| Crystal | Space group | Case | Functional | Remark | Result | experimental value |
|---|---|---|---|---|---|---|
| hafnium oxide | P4₂/nmc | +1.5% equibiaxial strain in (001) | GGA-PBE | - | strain energy 8.354 meV/atom; avg. in-plane stress (+ = tension) 8.139 GPa | - |
| ZrGe₂SiO₈ | C2 | - | GGA-PBEsol | - | volume per atom 16.9 Å3/atom | - |
| WMoO₆ | - | nanosheet | MS2 | doubtful | electron affinity (EA) 6.89 eV | - |
| alpha-sodium hydroxide | Cmcm | -1.5% [100] uniaxial strain | LAK | - | effective mass of electrons 0.50 m₀ | - |
| CdHfO3 | Cm | - | GGA-PBE | - | mh* (harmonic average over directions) 1.440 m₀ | - |
| LuNi5 | P6/mmm | +2.4% biaxial strain in the (11-20) plane | r²SCAN | - | electronic DOS in a window of about ±0.2 eV centered on the Fermi energy 0.759 states/eV per atom; spin polarisation of the electronic states near the Fermi level -52.86 %; maximum local spin moment 0.457 μB | - |
| double perovskite Ba₂ZnMoO₆ | - | at a pressure of 4 GPa | GGA-PBE | - | cell length a 8.128 Å; D_calc 6.581 g/cm^3; mean nearest-neighbor separation 2.141 Å; min. Mo–1NN distance 1.932 Å; longest Mo–neighbour distance in the first coordination sphere 1.932 Å; dilatation ΔV/V -2.959 % | Ba2ZnMoO6 (Fm-3m) at ambient pressure: a = 8.103 Å |
| Li2GeO3 | Cmc21 | -1.6% biaxial strain in the (001) plane | HSE06@PBE | - | calculated Eg^dir 5.648 eV | unstrained Li2GeO3 (Cmc21): optical gap = 6.0 eV |